With DSH, we obtain for SbNO (#9) a computed energy gap of 4.1 eV. Calculations on CaS3 (#41) (under biaxial strain of -2.25% in the (001) plane, other dimensions fixed) with r2SCAN+D3(BJ)-ATM yield a lowest ω_opt(Γ) (< 0 if imaginary) of 28.75 cm⁻¹. Calculations on ScZn5 (#216) (lattice fixed to that of ScCu5) with r²SCAN (remark: without LO-TO splitting) yield a maximum zone-center phonon frequency (no LO-TO splitting) of 389 cm⁻¹. Calculations on InAl3B2As6 (#156) with r²SCAN yield a density of 4.474 g/cm^3, an average nearest-neighbour interatomic distance of 2.303 Å, a lattice parameter a of 3.838 Å, a lattice constant c of 19.41 Å and an As-site bond distance averaged over the first neighbor shell of 2.366 Å. With SevenNet-l3i5 (machine-learned potential), we obtain for RhNiSi2 (P4mm) (remark: doubtful: it relaxed to a cell whose proportions differ from the given one's by over 8%) a c44 of 79.51 GPa and a ν_VRH of 0.378. Calculations on Ir3Rh (#221) with GGA-PBEsol yield a density of electronic states g(E) within roughly 0.2 eV on either side of the Fermi level of 1.021 states/eV per atom, a direction-averaged Drude plasma frequency of 9.975 eV and a direction-averaged ρλ of 3.812 10⁻¹⁶ Ω m². Calculations on Au2CuZn (#123) with DFT-LDA (remark: doubtful) yield a mean carrier speed at the Fermi energy of 11.76 10⁵ m/s. Calculations on Ba2ZnH6 (#164) ((0001)-plane biaxial strain: +1.2%) with optB88-vdW yield a computed lowest direct band-gap energy E_dir of 1.743 eV. With GGA-PBEsol, we obtain for Li6SbO5I (#216) (lattice fixed to that of Li6PO5I) a computed lowest direct band-gap energy E_dir of 2.563 eV. With r²SCAN, we obtain for Al4N3P (#8) (+0.75% shear deformation between [010] and [100]) (remark: without LO-TO splitting) a maximum zone-center phonon frequency (no LO-TO splitting) of 661 cm⁻¹. Calculations on Ga5AlP4Sb2 (#25) with HSE yield a computed lowest direct band-gap energy E_dir of 1.046 eV. With GGA-PBEsol, we obtain for HfZr4Cu (#123) a K0 of 107 GPa. Calculations on La2AsTe (#166) ((11-20)-plane biaxial strain: -0.5%) with r²SCAN yield a lattice constant c of 22.28 Å, a density of 6.280 g/cm^3, an average nearest-neighbour interatomic distance of 3.104 Å, a minimum distance from As to its nearest neighbors of 3.045 Å, a maximum first-shell As–neighbour separation r_max of 3.059 Å and an out-of-plane strain normal to (11-20) of 0.388 %. Calculations on Ga5P2As3 (#5) with r²SCAN yield a density of 4.862 g/cm^3, an average nearest-neighbour interatomic distance of 2.391 Å, a lattice parameter a of 12.47 Å, a b-axis lattice constant of 5.579 Å, a lattice constant c of 8.818 Å and a lattice angle β of the conventional cell of 135.0 deg. With GGA-PBEsol, we obtain for Hf2Ta3VC6 (#164) a density of electronic states g(E) within roughly 0.4 eV on either side of the Fermi level of 0.321 states/eV per atom, a Voigt–Reuss–Hill shear modulus of 215.5 GPa, a Hill-averaged Young's modulus of 523.1 GPa, a c11 of 580.3 GPa, a c12 of 147.4 GPa and a c13 of 185.0 GPa. Calculations on In2LuAlSe2S4 (#1) with DFT-LDA (remark: doubtful: it includes the strain energy of another functional's geometry) yield an E_form of -1.0 eV per atom. With r2SCAN+rVV10, we obtain for CuPdNi2 (P2/m) a net magnetization of 0.4 μB per atom. With r²SCAN, we obtain for MnMgC2O6 (#148) a net magnetization of 0.5 μB per atom. With r2SCAN+D4, we obtain for B5N2P2As (#44) (remark: doubtful) a one-third of the trace of the high-frequency dielectric tensor of 7.897 and an orientationally averaged refractive index in the long-wavelength limit of 2.810. With r2SCAN+rVV10+SOC, we obtain for Na2YInI6 (#146) an atomic volume of 40 Å3/atom. With GGA-PBEsol, we obtain for RbReCl6 (#148) a net magnetization of 0.2 μB per atom. Experimentally, unstrained ZnS (zinc blende, F-43m) has a band gap of 3.68 eV (direct, bulk). Calculations on ZnS (P3m1) (-1% biaxial strain in the (11-20) plane) with HSE yield a computed lowest direct band-gap energy E_dir of 3.434 eV. Calculations on chalcopyrite CdSnP2 (#122) (+2.25% shear deformation between [001] and [100]) with r²SCAN (remark: without LO-TO splitting) yield a maximum zone-center phonon frequency (no LO-TO splitting) of 345 cm⁻¹. Calculations on Pd3Cu5 (#65) (ε = +2.4% along [001], all other strain components zero) with GGA-PBEsol yield a density of electronic states g(E) within roughly 0.2 eV on either side of the Fermi level of 0.466 states/eV per atom, a strain energy per atom of 4.960 meV per atom and a stress along the uniaxial loading direction (positive for tension) of 5.257 GPa. Calculations on Ni3InSnSe2 (#166) with r²SCAN yield an atomic volume of 17 Å3/atom. With GGA-PBEsol, we obtain for Sn2Ge4SeTe5 (P3m1) an E_form of -0.2 eV per atom. With r2SCAN+rVV10, we obtain for MoW3S12 (#75) (remark: doubtful: it includes the strain energy of another functional's geometry) an E_form of -0.4 eV per atom. Calculations on BaSrRuCdO6 (Cm) with HSE yield a largest atomic spin magnetic moment of 1.168 Bohr magnetons and an energy relative to the composition-weighted average of Sr2RuCdO6 and Ba2RuCdO6 in their C2/m forms of 4.760 meV per atom. Calculations on ScAgAu (#107) with HSE yield an E_form of -0.6 eV per atom. With r2SCAN+rVV10, we obtain for WOBr2I2 (#12) an E_form of -1.1 eV per atom. When SbTeI (C2/m) is measured, the volume is 34.63 Å³/atom (diffraction). Calculations on SbTeI (#156) with r2SCAN+D3(BJ) yield an atomic volume of 36 Å3/atom. With HSEsol, we obtain for In4AlPAs4 (#44) (remark: without LO-TO splitting) a maximum zone-center phonon frequency (no LO-TO splitting) of 363 cm⁻¹.